Computed values

crystal	space group	case	theory	remark	result	measured
Ta2Si3C2Ge3	R3m	-	r²SCAN	-	formation energy from the elements 0.42 eV/atom	-
Sr4PbTe5	I4/mmm	-	SevenNet-l3i5 (machine-learned potential)	-	stiffness matrix element C44 10.21 GPa; ν_H 0.288; aggregate compressional wave velocity V_P 3.169 km s⁻¹; polycrystalline shear wave velocity 1.728 km s⁻¹; Debye temperature derived from elastic moduli 171.2 K	-
AlB2-type chromium diboride	-	-	PBEsol	doubtful	Hill shear modulus 141.3 GPa; Young's modulus (Voigt–Reuss–Hill average) 357.1 GPa; stiffness matrix element C13 212.6 GPa; stiffness matrix element C33 213.4 GPa; ν_H 0.264; aggregate compressional wave velocity V_P 8.943 km s⁻¹	shear modulus = 175 GPa (single crystal, 300 K, rectangular parallelepiped resonance), Young's modulus = 540 GPa, C13 = 119.7 GPa (single crystal, 300 K, rectangular parallelepiped resonance), C33 = 343.3 GPa (single crystal, 300 K, rectangular parallelepiped resonance), Poisson's ratio = 0.207 (300 K, Hill average of measured elastic constants)
As4Se2S3	C2/c	-	HSE06+D3(BJ)	-	average electron effective mass 0.51 m0	-
PdPtSe2O6	P-1	-	rev-vdW-DF2	-	average electron effective mass 1.45 m0	-
Ca2Au4Zn3Ga	P-4m2	under uniaxial strain of -1.5% in the [110] direction	PBEsol	doubtful	density of states N(E) averaged over approximately E_F ± 0.2 eV 0.409 states/eV per atom	-
iron(II) sulfide	P-6m2	-	PBEsol	not the ground state	K_0 104 GPa	FeS (troilite, P-62c): bulk modulus = 82 GPa (single crystal, 298 K, DAC XRD compression)
Ni7Cd	Fm-3m	-	PBEsol+DMFT	-	largest screened d-shell local moment in the paramagnetic phase 0.284 Bohr magnetons; largest instantaneous d-shell moment m_inst 1.032 Bohr magnetons; quasiparticle mass renormalization 2.282	-
Nb2Cu	P63/mmc	20 GPa	LDA	-	average volume per atom 14.2 Å³ per atom	-
Cs2CuAuI6	I4/mmm	-	CAM-B3LYP	-	theoretical minimum direct band gap 3.902 eV	-
CdHg3Zn4Se8	P3m1	+0.8% (10-10) biaxial strain	MACE-MPA-0 (machine-learned potential)	-	average volume per atom 27.3 Å³ per atom	-
AgCu2HfSe4	I-42m	-	SevenNet-l3i5 (machine-learned potential)	-	formation energy from the elements -0.46 eV/atom	-
Cr3Hf2Ta3C8	P2/m	+1.5% uniaxial strain along [001]	PBEsol	doubtful	net magnetization 0.28 Bohr magnetons per atom	-
ZrTe2	P63mc	-	r2SCAN+D3(BJ)	-	crystallographic density D_x 6.090 g/cm3; average nearest-neighbor distance 2.902 Å; a 3.984 Å; unit cell dimension c 13.74 Å; average distance from the Te site to its 3 nearest neighbors 2.903 Å	ZrTe2 (P-3m1): density = 6.38 g/cm³
SrSb4	P21/c	-	HSE06	-	theoretical minimum direct band gap 1.034 eV	-
YSc2Hf3N6	C2/m	-	r²SCAN	-	formation energy from the elements -2.12 eV/atom	-
RuCo2NiRh2Al6	Pmm2	-	HSE06	-	average volume per atom 12.3 Å³ per atom	-
BaMnAlIn2	P4/mmm	-	HSE06	-	density of states N(E) averaged over approximately E_F ± 0.2 eV 0.268 states/eV per atom	-
C2N2S2Se	Pnma	1 GPa	r2SCAN+D3(BJ)	-	average volume per atom 18.0 Å³ per atom	C2N2S2Se (Pnma) at ambient pressure: volume = 20.39 Å³/atom (diffraction)
C16H10ZnN4O2	P-1	-	rVV10	-	K_0 19 GPa	-
In2CoNi9	P4/mmm	-	PBEsol	-	average volume per atom 11.8 Å³ per atom	-
GePoTe	P21/m	-	PET-MAD-S 1.6 (machine-learned potential)	doubtful: it includes the strain energy of another functional's geometry	formation energy from the elements 0.11 eV/atom	-
Hf4WN4	I4/m	+1.2% biaxial strain in the (100) plane	r²SCAN	-	average volume per atom 12.4 Å³ per atom	-
UPdAs2	P4/nmm	-	HSE06	-	density of states N(E) averaged over approximately E_F ± 0.4 eV 0.408 states/eV per atom; largest atomic spin magnetic moment 1.845 Bohr magnetons	ordered moment = 1.69 μB (for U, at 8.7 K, by neutron diffraction)